First-principles data

Within r²SCAN+D3(BJ), tetradymite-type Hf2PTe2 [R-3m] is found to have a density of 8.675 g/cm³, a mean distance to the nearest neighbour of 2.715 Å, a lattice constant a of 3.800 Å, a lattice constant c of 29.54 Å and a mean distance from the Te site to its 3 nearest neighbours of 2.868 Å. Experiment gives it a = 3.795, c = 29.14 Å (powder X-ray diffraction). Within PBEsol, cubic Mg2NiPd [Fm-3m] is found to have a lowest optical phonon at the zone centre (negative if imaginary) of 129.5 cm⁻¹. Within r²SCAN, cubic ZrPtPdZn [F-43m] is found to have a density of 11.60 g/cm³, a mean distance to the nearest neighbour of 2.772 Å, a lattice constant a of 6.401 Å and a mean distance from the Zn site to its 8 nearest neighbours of 2.772 Å. Within PET-MAD-S 1.6 (machine-learned potential), triclinic CsRb2K3TeS2Se3 [P1] is found to have a volume of 38 Å³ per atom. Within HSE06, CaBiO2I [Cmcm] is found to have a lattice constant a of 5.740 Å, a lattice constant b of 13.43 Å, a lattice constant c of 5.645 Å, a density of 6.226 g/cm³, a mean distance to the nearest neighbour of 2.509 Å and a mean distance from Ca to its 4 nearest neighbours of 2.333 Å. Within r²SCAN, rhombohedral MgCd2Hg2Te5 [R3m] ((0001) plane strained biaxially by +2%) is found to have an energy relative to the unstrained cell of 6.178 meV/atom and a mean in-plane stress, positive in tension of 1.379 GPa. Within PBEsol, HfTi2PtS8 [C2/m] is found to have a bulk modulus of 46 GPa. tetragonal CuAl2AsS2 [I-4m2] was studied in r²SCAN (remark: without LO-TO splitting), where its highest zone-center phonon frequency equals 457 cm⁻¹. Within HSE06+D3, tetragonal PbCl4 (lead tetrachloride) [I-42m] (remark: without LO-TO splitting) is found to have a highest zone-center phonon frequency of 340 cm⁻¹. tetragonal Al3AsSb2 [I-4m2] ((001) plane strained biaxially by -3.6%) was studied in PBEsol, where its volume equals 26 Å³ per atom. Mo6PtIr [Pm-3] was studied in HSE06, where its calculated band gap equals 0.0 eV. tetragonal TaRuCu2 [I4/mmm] was studied in HSE06, where its calculated band gap equals 0.0 eV. Within HISS, CdPtSn2O6 [Cmmm] (at 1.5 GPa) (remark: doubtful) is found to have a calculated smallest direct gap of 2.637 eV. Within rev-vdW-DF2, hexagonal TaGe2 (tantalum digermanide) [P6222] is found to have a lowest optical phonon at the zone centre (negative if imaginary) of 70.31 cm⁻¹. Within r²SCAN, monoclinic VP2 (vanadium diphosphide) [C2/m] is found to have a density of 4.586 g/cm³, a mean distance to the nearest neighbour of 2.370 Å, a lattice constant a of 8.410 Å, a lattice constant b of 3.112 Å, a lattice constant c of 7.157 Å and a β of the conventional cell of 119.2 °. Measurements on VP2 (C2/m) find a density of 4.557 g/cm³ (X-ray) and a = 8.463, b = 3.105, c = 7.169 Å (Rietveld refinement of powder XRD, on the paper's own axes). Within r²SCAN, tetragonal PdNi2Al [P4/mmm] (7.5 GPa) is found to have a lowest optical phonon at the zone centre (negative if imaginary) of 168.8 cm⁻¹. pyrite-type GeN2 was studied in GW (G0W0@HSE06), where its calculated band gap equals 4.2 eV. Within r²SCAN+rVV10, rhombohedral ordered Sn1.5Ge0.5O3 [R3] is found to have a highest zone-centre vibration of the computed cell of 647.1 cm⁻¹ and an energy of mixing from Sn2O3 and Ge2O3 in the R-3 structure of 43.61 meV/atom. Within HSE06, tetragonal Mg5Zn2O7 [I4/mmm] (10 GPa) is found to have a calculated smallest direct gap of 5.774 eV. Within MACE-MPA-0 (machine-learned potential), tetragonal NaLaTiO4 [P4/nmm] is found to have a volume of 14 Å³ per atom. Within SevenNet-l3i5 (machine-learned potential), monoclinic Sn2PbO6 [Cm] is found to have a formation energy of -1.3 eV per atom. rhombohedral CaCu4P2 [R-3m] (+1% biaxial strain parallel to (0001), zero out-of-plane strain) was studied in HISS, where its calculated band gap equals 0.0 eV. Within rSCAN, Rb2PdF3Cl [Amm2] (+4.5% shear strain between [001] and [010]) is found to have a calculated smallest direct gap of 2.046 eV. NiAs-type titanium monosulfide was studied in PBEsol, where its density of states within about 0.2 eV of the Fermi level equals 0.571 states/eV per atom, its mean Fermi velocity equals 2.772 10⁵ m/s, its Drude plasma energy (mean over directions) equals 3.367 eV, its Drude plasma energy (in the basal plane) equals 3.328 eV, its Drude plasma energy (along c) equals 3.442 eV and its resistivity times mean free path, ρλ (mean over directions) equals 14.80 10⁻¹⁶ Ω m². Cd2Zn5S7 [R3m] was studied in Stillinger-Weber (force field), where its volume equals 21 Å³ per atom. orthorhombic CdSnS3 [Pnma] was studied in HISS, where its calculated smallest direct gap equals 1.086 eV. Within MACE-MPA-0 (machine-learned potential), tetragonal TiPd3Zn2 [P4/mmm] is found to have a formation energy of -0.6 eV per atom. CsMgAgSe2 [Cmme] was studied in SevenNet-0 (machine-learned potential), where its shear modulus (Hill average) equals 6.26 GPa, its Young's modulus (Hill average) equals 16.49 GPa, its Poisson's ratio (Hill average) equals 0.318, its longitudinal speed of sound in a polycrystal equals 2.309 km/s, its transverse speed of sound in a polycrystal equals 1.193 km/s and its elastic Debye temperature equals 125.3 K. rhombohedral CaAl2S4 (calcium thioaluminate) [R-3m] was studied in PBEsol+D3(BJ), where its volume equals 21 Å³ per atom. Within PBEsol, Ga2SeTe2 [Imm2] (+2% biaxial strain in the (001) plane) is found to have a calculated band gap of 0.9 eV. Experiment gives unstrained Ga2SeTe2 (defect zincblende, vacancies without long-range order, F-43m) a band gap of 1.27 eV (optical transmission and reflectance). Within PBEsol+DMFT, trigonal Ni2In2Sb [P-3m1] is found to have a largest lasting moment of a d shell in the paramagnet of 0.036 μB, a largest instantaneous moment of a d shell of 0.933 μB and a mass enhancement of the quasiparticles of 1.173. Within PBEsol, tetragonal CuAlBr4 (copper(I) tetrabromoaluminate) [I-4] is found to have a volume of 29 Å³ per atom. In experiments on CuAlBr4 (P-42c), the volume is 29.04 Å³/atom (293 K, diffraction).